## BaGeH (Cmcm)
r²SCAN+rVV10 results
volume: 23.9 A^3/atom

## NaMg3SiAs (P4/nmm)
HSE06 results
volume: 22.2 A^3/atom

## Ge₂SeS (R3m)
optB86b-vdW results
volume: 21.6 A^3/atom

## CaTl2Pb (P4/mmm)
r²SCAN results
volume: 28.7 A^3/atom

## Cd₂SbI (Pna2₁)
r²SCAN+rVV10 results
volume: 37.0 A^3/atom

## Ba₂SiSe₃F₂ (Pnma)
r²SCAN results
volume: 24.4 A^3/atom

## NaAsSe₂ (Pm)
r²SCAN results
volume: 25.7 A^3/atom
experiment: NaAsSe2 (Pc): volume 25.47 Å³/atom (100 K, diffraction)

## Ir4BeAl3 (Im-3m)
GGA-PBEsol results
volume: 12.8 A^3/atom

## YCo2B2 (I4/mmm)
r²SCAN+rVV10 results
volume: 11.6 A^3/atom
experiment: volume 11.84 Å³/atom (diffraction)

## MgZr2Tl (P4/mmm)
r²SCAN results
volume: 22.6 A^3/atom

## SrZnCl₄ (I4₁/a)
r²SCAN+rVV10 results
volume: 24.9 A^3/atom

## NaLiO (P6₃/mmc)
r²SCAN results
volume: 10.3 A^3/atom

## Na₂Sr(CO₃)₂ (P1)
r²SCAN results
volume: 13.1 A^3/atom

## SnIBr (Pnma)
r²SCAN+rVV10 results
volume: 34.2 A^3/atom

## Rb₂Li₂ZrTe₄ (P4₂/mcm)
r²SCAN results
volume: 36.6 A^3/atom

## NaAlTe₂ (I4̄2d)
r²SCAN results
volume: 33.9 A^3/atom

## YSeF (Pnma)
r²SCAN+D4 results
volume: 21.4 A^3/atom
experiment: volume 21.28 Å³/atom (diffraction)

## Cs2NaInF6 (Fm-3m)
r²SCAN results
volume: 17.5 A^3/atom
experiment: volume 17.65 Å³/atom (diffraction)

## NbSBr₃ (C2)
r²SCAN+rVV10 results
volume: 29.6 A^3/atom

## Si₂S₃ (P3̄1m)
r²SCAN results
volume: 24.2 A^3/atom

## SbCl₃ (P6₃/mmc)
r²SCAN+rVV10 results
volume: 31.5 A^3/atom

## CaErMg₂ (Fm3̄m)
r²SCAN results
volume: 28.6 A^3/atom

## Ir6GeP2 (I4/mmm)
r²SCAN results
volume: 14.7 A^3/atom

## LiSbS₂ (P2/c)
r²SCAN results
volume: 22.1 A^3/atom